Computed values

When unstrained ZnS (F-43m) is measured, the volume is 19.78 Å³/atom (diffraction). zinc-blende ZnS (space group F-43m) (+0.5% biaxial strain in the (001) plane) was studied in PBE, where its V/N equals 20.8 A^3/atom.
MnCuAl4 (space group I422) was studied in SevenNet-0 (machine-learned potential) (remark: without LO-TO splitting), where its top zone-centre optical mode equals 314 cm-1.
HfVO4 (space group P-4m2) was studied in PBEsol, where its ΔEf equals -2.87 eV/atom.
Within PET-MAD-S 1.6 (machine-learned potential), LaYPt4Ga4 (space group P4mm) is found to have a min. optical phonon freq. at Γ (imag. as negative) of 37.65 cm-1.
Within r²SCAN+D3(BJ), WMoS3Se (space group Cm) (+1.5% biaxial strain parallel to (100)) is found to have a reciprocal of the direction-averaged inverse hole effective mass of 0.692 m_e, a strain-induced change in total energy of 6.874 meV atom⁻¹ and a half-trace of the in-plane stress tensor (compression negative) of 3.993 GPa.
Within PBEsol, ScAlO3 (space group R3c) is found to have a reciprocal of the direction-averaged inverse hole effective mass of 1.062 m_e.
SnSSe (space group P3m1) (ordered, space group P3m1, 10% unlike pairs) was studied in PBEsol+D3(BJ) (remark: doubtful: it includes the strain energy of another functional's geometry), where its ΔEf equals -0.46 eV/atom.
Ti8C5 (space group R-3m) (at 8 gigapascals) was studied in PBE, where its electronic DOS in a window of about ±0.4 eV centered on the Fermi energy equals 0.491 states/eV per atom.
Within PET-OMAD-S+D3(BJ) (machine-learned potential), As2SeTe2 (space group R-3m) is found to have a min. optical phonon freq. at Γ (imag. as negative) of 60.81 cm-1.
Within PBE, TiTaSiGe (space group Pmmn) (+1.2% biaxial strain parallel to (100)) is found to have an electronic DOS in a window of about ±0.2 eV centered on the Fermi energy of 0.461 states/eV per atom, a strain-induced change in total energy of 2.712 meV atom⁻¹ and a half-trace of the in-plane stress tensor (compression negative) of 2.363 GPa.
Experiment gives BiCu3S3 (P212121) a formation enthalpy of -210 kJ/mol (at 298 K, by electromotive force measurements). Within r²SCAN, BiCu3S3 (space group R-3) (remark: doubtful: it includes the strain energy of another functional's geometry) is found to have a ΔEf of -0.25 eV/atom.
Within PBE, NbMoSe2Te2 (space group P2/m) is found to have a V/N of 26.2 A^3/atom.
Within PBE+D3(BJ), CdHgAsBr (space group P3m1) is found to have a V/N of 31.8 A^3/atom.
Fe2AsSb (space group Amm2) (+3% biaxial strain in the (001) plane) was studied in PBEsol, where its longest As–neighbour distance in the first coordination sphere equals 2.488 angstrom and its εzz (z normal to the (001) plane) equals -2.988 %.
MgZn3O4 (space group Pmm2) (-3% biaxial strain parallel to (001)) was studied in PBEsol, where its longest O–neighbour distance in the first coordination sphere equals 1.973 angstrom and its εzz (z normal to the (001) plane) equals 4.425 %.
Within rVV10, ZnSiN2 (space group P-6m2) is found to have a min. optical phonon freq. at Γ (imag. as negative) of -224.9 cm-1.
Within PBE0@PBE, RbKHgO2 (space group I4mm) (-1.2% [001] uniaxial strain) is found to have a calculated direct band gap of 4.334 eV.
Within PBE, TaNbTe8 (space group P422) is found to have a bulk modulus K of 33 GPa.
PtNiTe2 (space group R3m) (-0.5% biaxial strain in the (0001) plane) was studied in PBE+D3(BJ), where its V/N equals 20.5 A^3/atom.
A sheet of Fe2SbPSe6 (+1.5% biaxial strain in its plane) was studied in PBEsol, where its mean distance to the closest neighbouring atom equals 2.334 angstrom, its thickness between the outermost atoms equals 3.276 angstrom, its minimum first-shell distance around Sb equals 2.584 angstrom and its longest Sb–neighbour distance in the first coordination sphere equals 2.743 angstrom.
C3Si5 (space group P3m1) was studied in PBE, where its V/N equals 12.4 A^3/atom.
SnSi3CGe3 (space group Cm) was studied in PET-MAD-S 1.6 (machine-learned potential), where its V/N equals 19.4 A^3/atom.
Within GW (G0W0@PBEsol), W2Se3Te (space group P3m1) (at 8 gigapascals) is found to have a calculated electronic band gap of 0.81 eV.
Within PBEsol, InGaPAs (space group Cm) (+1.5% [010] uniaxial strain) is found to have a calculated electronic band gap of 0.38 eV.